First-principles data

We ran HSE06 on Ag2In (space group P-62m) (remark: doubtful: the k-mesh, or the interpolation on it, may be too coarse) and found that its N(E) within ~0.4 eV of E_F is 0.236 states/eV per atom. When Bi3PdZr2 (space group P-4m2) is calculated with r2SCAN, the N(E) within ~0.4 eV of E_F is 0.545 states/eV per atom. When beta1-AlCu3 (space group Fm-3m) is calculated with r²SCAN+rVV10, the N(E) within ~0.4 eV of E_F is 0.262 states/eV per atom. When F substituting for N (site 1 of 2) in Ti4CN3 (space group Cmmm) (8.33% F) is calculated with r2SCAN, the N(E) within ~0.4 eV of E_F is 0.375 states/eV per atom. We ran rev-vdW-DF2 on Mg3PtSi2Y3 (space group P-62m) and found that its N(E) within ~0.4 eV of E_F is 0.406 states/eV per atom. When substitutional Cu on the Ni site (site 3 of 4) in CoFe3Ni4 (space group R3m) (with 6.25% copper) is calculated with PBEsol, the N(E) within ~0.4 eV of E_F is 1.337 states/eV per atom, the spin polarization P close to the Fermi level is -20.18 %, the net spin magnetisation per cell is 39.3 μB and the largest local spin magnetic moment μ_spin is 2.446 μB. When a neutral Mg-on-Th antisite in cubic Laves phase Mg2Th (24-site supercell) is calculated with r2SCAN, the N(E) within ~0.4 eV of E_F is 0.881 states/eV per atom. When a neutral interstitial H atom in AlOZr3 (space group Cmcm) (30-site supercell) is calculated with GAM, the N(E) within ~0.4 eV of E_F is 0.553 states/eV per atom. We ran r²SCAN+SOC on substitutional Hf on the Ta site in GeTaY (space group I4/mmm) (1 out of 10) and found that its N(E) within ~0.4 eV of E_F is 0.828 states/eV per atom. We ran r2SCAN on a neutral Sb-on-Co antisite in Co4Sb12Sn (space group Im-3) (34-site supercell) and found that its N(E) within ~0.4 eV of E_F is 0.390 states/eV per atom. We ran LDA on a neutral Hf vacancy in CHfZr (space group P3m1) (27-site supercell) and found that its N(E) within ~0.4 eV of E_F is 0.803 states/eV per atom. When D019 Fe3Ge (space group P63/mmc) is calculated with TASK, the N(E) within ~0.4 eV of E_F is 0.516 states/eV per atom, the spin polarization P close to the Fermi level is -34.28 % and the largest local spin magnetic moment μ_spin is 2.651 μB. When it is measured, the ordered moment is 2 μB (hexagonal kagome, Mn3Sn type, for Fe). We ran r²SCAN+D3(BJ) on a neutral vanadium-on-Ti antisite (site 2 of 3) in Ge2Si2Ti3V (space group Pmmm) (32-site supercell) and found that its N(E) within ~0.4 eV of E_F is 0.597 states/eV per atom. We ran r2SCAN on Ga substituting for Al (next to 6 Al and 6 Rh) in Rh2Al5 (space group P63/mmc) (1 in 20) and found that its N(E) within ~0.4 eV of E_F is 0.158 states/eV per atom. We ran LDA on a neutral Ni vacancy in UNi2P2 (space group I4/mmm) (25-atom cell) and found that its N(E) within ~0.4 eV of E_F is 1.368 states/eV per atom, its spin polarization P close to the Fermi level is 36.77 %, its net spin magnetisation per cell is 6.631 μB and its largest local spin magnetic moment μ_spin is 1.258 μB. When a neutral In vacancy (site 1 of 3) in In5Sc3 (space group Cmmm) (32-site supercell) is calculated with HSE06, the N(E) within ~0.4 eV of E_F is 0.477 states/eV per atom. When a neutral Ti-on-Ge antisite in GeHfTi (space group P4/nmm) (24-site supercell) is calculated with PBEsol, the N(E) within ~0.4 eV of E_F is 0.824 states/eV per atom. When ZnCdAs8 (space group P-1) is calculated with PBEsol, the N(E) within ~0.4 eV of E_F is 0.143 states/eV per atom. When a neutral Rh-on-Ge antisite in Al4Ge2Mg2Rh (space group C2/m) (36-site supercell) is calculated with PBEsol, the N(E) within ~0.4 eV of E_F is 0.237 states/eV per atom. We ran PBEsol on substitutional Ba on the Cs site in Br2Cl4Cs2Mo (space group I4/mmm) (1 out of 8) and found that its N(E) within ~0.4 eV of E_F is 0.409 states/eV per atom, its spin polarization P close to the Fermi level is 99.88 %, its net spin magnetisation per cell is 9 μB and its largest local spin magnetic moment μ_spin is 1.595 μB. When Al3Mg3PdSn2 (space group P-62m) is calculated with vdW-DF3-opt2, the N(E) within ~0.4 eV of E_F is 0.290 states/eV per atom. We ran r2SCAN on a neutral Co vacancy in MnFe6Co (space group I4/mmm) (32-atom cell) and found that its N(E) within ~0.4 eV of E_F is 0.774 states/eV per atom, its spin polarization P close to the Fermi level is -58.00 %, its net spin magnetisation per cell is 83.49 μB and its largest local spin magnetic moment μ_spin is 3.335 μB. We ran r²SCAN+SOC on Sc6SeS5 (space group C2/m) and found that its N(E) within ~0.4 eV of E_F is 0.506 states/eV per atom. When a neutral Ge vacancy in BGe2Mn6 (space group P31m) (27-site supercell) is calculated with r²SCAN+rVV10, the N(E) within ~0.4 eV of E_F is 0.505 states/eV per atom, the spin polarization P close to the Fermi level is -32.69 %, the net spin magnetisation per cell is 58.62 μB and the largest local spin magnetic moment μ_spin is 3.677 μB.